First-principles data

| Crystal | Space group | Functional | Remark | Result | experimental value |
|---|---|---|---|---|---|
| BaCuCoF6 | C2 | HSE06 hybrid DFT | - | high-frequency dielectric constant 2.20; n 1.48; double refraction 0.034; normal-incidence reflectance below the band gap 0.038; electronic polarizability volume 9.57 Å³ per formula unit | - |
| Sc₂Zr₈O₁₉ | P-4m2 | HSE06 hybrid DFT | - | high-frequency dielectric constant 4.65; n 2.16; double refraction 0.082; normal-incidence reflectance below the band gap 0.134; electronic polarizability volume 43.2 Å³ per formula unit | - |
| CsBe₂(BO₃)F₂ | R32 | r2SCAN meta-GGA | - | high-frequency dielectric constant 2.24; ionic part of the relative permittivity 2.70; n 1.50; double refraction 0.058; normal-incidence reflectance below the band gap 0.039; electronic polarizability volume 8.55 Å³ per formula unit | size of the birefringence 0.064 (at 400 nm) |
| NiPdPt₂O₆ | Cmmm | r2SCAN+U and HSE06 | - | high-frequency dielectric constant 7.31; ionic part of the relative permittivity 3.45; n 2.70; double refraction 0.156; normal-incidence reflectance below the band gap 0.212; electronic polarizability volume 17.9 Å³ per formula unit | - |
| Zn₂Al₃CrO₈ | R-3m | r2SCAN+U and HSE06 | - | high-frequency dielectric constant 3.45; ionic part of the relative permittivity 5.35; n 1.86; double refraction 0.055; normal-incidence reflectance below the band gap 0.090; electronic polarizability volume 14.5 Å³ per formula unit | - |
| Sb₂Te₂Se | R3m | HSE06 hybrid DFT | - | high-frequency dielectric constant 29.4; n 5.42; double refraction 1.489; normal-incidence reflectance below the band gap 0.474; electronic polarizability volume 33.2 Å³ per formula unit | - |
| afwillite (Ca₃Si₂O₆(OH)₂·2H₂O) | - | r2SCAN meta-GGA | - | high-frequency dielectric constant 2.70; ionic part of the relative permittivity 5.34; n 1.64; double refraction 0.017; normal-incidence reflectance below the band gap 0.059; electronic polarizability volume 18.4 Å³ per formula unit | refractive index 1.62 (afwillite, at 589 nm) |
| CuAs2O4 | P42/mbc | r2SCAN and HSE06 | - | high-frequency dielectric constant 3.58; ionic part of the relative permittivity 3.63; n 1.89; double refraction 0.201; normal-incidence reflectance below the band gap 0.095; electronic polarizability volume 11.5 Å³ per formula unit | refractive index 1.9 (in the basal plane, mineral optics in visible light) |
| NaP₅ | Pnma | HSE06 hybrid DFT | - | high-frequency dielectric constant 8.07; n 2.84; double refraction 0.350; normal-incidence reflectance below the band gap 0.230; electronic polarizability volume 21.2 Å³ per formula unit | - |
| Mn(NO3)2 | Pa-3 | r2SCAN+U and HSE06 | - | high-frequency dielectric constant 2.53; ionic part of the relative permittivity 3.97; n 1.59; double refraction 0.000; normal-incidence reflectance below the band gap 0.052; electronic polarizability volume 9.08 Å³ per formula unit | - |
| GdMn3V4O12 | R-3 | r2SCAN+U and HSE06 | has imaginary modes | high-frequency dielectric constant 7.25; n 2.69; double refraction 0.061; normal-incidence reflectance below the band gap 0.210; electronic polarizability volume 33.3 Å³ per formula unit; largest ωLO among the polar modes 619 cm⁻¹ | - |
| BaAgAuSnSe₄ | C2 | HSE06 hybrid DFT | - | high-frequency dielectric constant 6.84; n 2.62; double refraction 0.331; normal-incidence reflectance below the band gap 0.200; electronic polarizability volume 35.8 Å³ per formula unit | - |
| Tl3ThF7 | Cmcm | HSE06 hybrid DFT | - | high-frequency dielectric constant 3.28; n 1.81; double refraction 0.050; normal-incidence reflectance below the band gap 0.083; electronic polarizability volume 20.2 Å³ per formula unit | - |
| VS3 | P21/m | r2SCAN+rVV10 and PBEsol+U | - | high-frequency dielectric constant 11.6; ionic part of the relative permittivity 0.70; n 3.41; double refraction 1.042; normal-incidence reflectance below the band gap 0.299; electronic polarizability volume 13.3 Å³ per formula unit | - |
| Li₆Zr₆HCl₁₈ | P1 | HSE06 hybrid DFT | - | high-frequency dielectric constant 3.84; n 1.96; double refraction 0.051; normal-incidence reflectance below the band gap 0.105; electronic polarizability volume 76.5 Å³ per formula unit | - |
| Ag₂GeF₆ | P2₁/c | r2SCAN meta-GGA | - | high-frequency dielectric constant 2.40; ionic part of the relative permittivity 3.73; n 1.55; double refraction 0.012; normal-incidence reflectance below the band gap 0.047; electronic polarizability volume 9.75 Å³ per formula unit | - |